First-principles data

Calculations on Pb₄SSe₂Te(112̄0) surface in R3m (8.7 Å slab) with HSE06 yield a calculated energy gap of 1.74 eV.
Calculations on AlAsCa₂Ge in P2₁/m with HSEsol yield a calculated energy gap of 0.38 eV.
In the lab, bulk Ag2SnTe3 (phase not stated) shows a band gap of 0.08 eV (electrical). Calculations on the (110) surface of Ag2SnTe3 in Cmc21 (20.2 Å film) with HSE06 yield a calculated energy gap of 1.01 eV.
Calculations on MoO₆Si₂(001) surface in C2/c (4.9 Å slab) with r2SCAN yield a calculated energy gap of 0.23 eV.
Calculations on a sheet of BiI₂S₂Sb in Pmn2₁ (2-layer) with HSE06@PBE yield a calculated energy gap of 2.33 eV.
With HSEsol, we obtain for double perovskite In₂MnNiO₆(010) surface (8.0 Å slab) a calculated energy gap of 2.49 eV.
With r²SCAN-L, we obtain for a (110) film of Mn₂NbTa₃ (thickness ≈ 9 Å, indexed as {110} in the underlying cubic cell) a calculated energy gap of 0.00 eV.
With HSE12s, we obtain for C₂La₂O in C2/c a calculated energy gap of 0.00 eV.
With HSE06, we obtain for Al₂In₃P₄Sb(112̄0) surface in R3m (8.3 Å slab) a calculated energy gap of 1.70 eV.
Calculations on COTi₂ in I4₁/amd with HSE06 yield a calculated energy gap of 0.00 eV.
Calculations on Co₂CuRu(100) surface in I4̄m2 (3.5 Å slab) with HSE06 yield a calculated energy gap of 0.00 eV.
With HSE06, we obtain for Cu2ZnSiS2Se2 in P1 a calculated energy gap of 2.10 eV.
With HSE12s+SOC, we obtain for InLi₂Mg(110) surface in Fm3̄m (11.7 Å slab) a calculated energy gap of 0.00 eV.
With mTASK, we obtain for half-Heusler GePdZr(110) surface (6.5 Å slab) a calculated energy gap of 0.00 eV.
Calculations on Ag₂AsSe₃ in Imm2 with HSE06 yield a calculated energy gap of 0.00 eV.
Calculations on Al₂CSc₄SiZr₂ in I4/mmm with r2SCAN yield a calculated energy gap of 0.00 eV.
With HSE12, we obtain for Ga₂GeMgN₄(100) surface in I4̄2m (6.9 Å slab) a calculated energy gap of 1.02 eV.
When As2O3 (phase not stated) is measured, the band gap is 4.0 eV. Calculations on As₂O₃ in P2₁ with HSE06+D3 yield a calculated energy gap of 4.65 eV.
Calculations on AuRbS₂(100) surface in Cmcm (8.5 Å slab) with PBEsol yield a calculated energy gap of 0.36 eV.
Calculations on marcasite-type NiSe₂(001) surface in Pnnm (9.1 Å slab) with SCAN+rVV10 yield a calculated energy gap of 0.00 eV.
In experiments on GaTe0.5Se0.5 (alloy, monoclinic, C2/m), the band gap is 1.8 eV (nanostructure, photoluminescence). Calculations on a sheet of Ga₂SeTe in Pnma (2-layer) with rVV10 yield a calculated energy gap of 0.81 eV.
With HSE06, we obtain for a sheet of CdPb₃SSe₃ in Imm2 (2-layer) a calculated energy gap of 1.40 eV.
With optB86b-vdW, we obtain for CrGa₂Sb₂(010) surface in Ibam (17.5 Å slab) a calculated energy gap of 0.00 eV.
With HSE06, we obtain for a (010) film of Ag₅AlLa₆ (film thickness ~8 Å, {110}-oriented with respect to the parent cubic axes, Zn in place of the outermost Ag) a calculated energy gap of 0.00 eV.